[GGA-PBEsol] ScCa2BiO6 (P4/mmm): density = 5.229 g/cm³, mean distance to the nearest neighbour = 2.159 Å, lattice constant a = 4.088 Å, lattice constant c = 8.171 Å, mean distance from the Ca site to its 12 nearest neighbours = 2.908 Å
[GGA-PBEsol] ZrMoSe5 (I4mm): density of states within about 0.2 eV of the Fermi level = 0.631 states/eV per atom
[GGA-PBE] Ga2Al5P2As5 (R3m), -3% uniaxial strain along [1-100]: hole mass (harmonic mean over directions) = 0.208 m_e, energy relative to the unstrained cell = 7.230 meV/atom, uniaxial stress, positive in tension = -3.327 GPa
[revPBE+D3(BJ)] MgLa2BiO6 (R-3), at 4 GPa: density of states within about 0.2 eV of the Fermi level = 0.438 states/eV per atom
[LDA] BaHfNi4Al6 (P6/mmm), (0001) plane strained biaxially by -2.4%: density of states within about 0.4 eV of the Fermi level = 0.541 states/eV per atom
[GGA-PBE] Hg4ZnTe5 (I-4m2), (110) plane strained biaxially by +0.75%: volume = 36 Å³/atom
[r²SCAN] ZnTe (F-43m): lattice constant a = 6.113 Å, density = 5.613 g/cm³, mean distance to the nearest neighbour = 2.647 Å; vs measured: a = 6.101 Å, density 5.64 g/cm³ (300 K)
[GW (G₀W₀@PBE)] HfSn3O8 (P-42m): theoretical band gap = 3.0 eV
[MACE-MPA-0 (machine-learned potential)] Cs2AgTaS4 (Fddd), uniaxial [001] strain of +3%: energy relative to the unstrained cell = 1.724 meV/atom, uniaxial stress, positive in tension = 0.530 GPa
[PBEsol+SOC] TiN: density of states within about 0.2 eV of the Fermi level = 0.420 states/eV per atom
[GGA-PBE] AsTaO4 (Cmmm): formation energy = -1.9 eV/atom
[GGA-PBEsol] BaIn2 (P4/nmm): lattice constant a = 4.954 Å, lattice constant c = 8.113 Å, density = 6.120 g/cm³, mean distance to the nearest neighbour = 3.231 Å, shortest distance from In to its first shell of neighbours = 3.062 Å, longest distance from In to its first shell of neighbours = 3.062 Å
[LDA] SrGa2 (P6/mmm), +1.6% uniaxial strain along [1-100]: volume = 24 Å³/atom
[LAK] Sr2ZrRuO6 (P4/mmm) (remark: not the ground state; doubtful): largest spin moment on one atom = 1.502 μB
[GGA-PBE] CsCl-type TiCu, relaxed from P4/mmm: mean Fermi velocity = 3.009 10⁵ m/s, largest spin moment on one atom = 0.500 μB, energy relative to the CuPt type structure = -167.0 meV/atom
[PBE+U] Eu2RhSi3 (P6/mmm): lattice constant a = 8.277 Å, lattice constant c = 4.459 Å
[WC] W5Co (Cmmm), P = 7.5 GPa: net magnetic moment = 0.3 μB/atom
[rev-vdW-DF2] S (P3221), (0001) plane strained biaxially by +0.75%: volume = 24 Å³/atom; vs measured: unstrained S (Fddd): volume 25.52 Å³/atom (diffraction)
[SevenNet-l3i5 (machine-learned potential)] LiAlFe4Se8 (F-43m): volume = 19 Å³/atom
[GGA-PBE] Sb2AsPO8 (C2) (remark: doubtful): hole mass (harmonic mean over directions) = 1.742 m_e
[GGA-PBEsol] TiSiO4 (Cmmm), uniaxial [001] strain of +3%: volume = 9 Å³/atom
[GGA-PBEsol] In3P2As (Pmm2), (001) plane strained biaxially by +1%: energy relative to the unstrained cell = 1.345 meV/atom, mean in-plane stress, positive in tension = 0.817 GPa
[GW (G₀W₀@PBE)] CdTe: theoretical band gap = 1.3 eV; vs measured: band gap 1.5 eV (sphalerite, at Γ)
[LDA] AlP (P63mc), P = 10 GPa: theoretical band gap = 1.7 eV; vs measured: AlP (F-43m) at ambient pressure: band gap 2.45 eV (300 K, indirect absorption edge)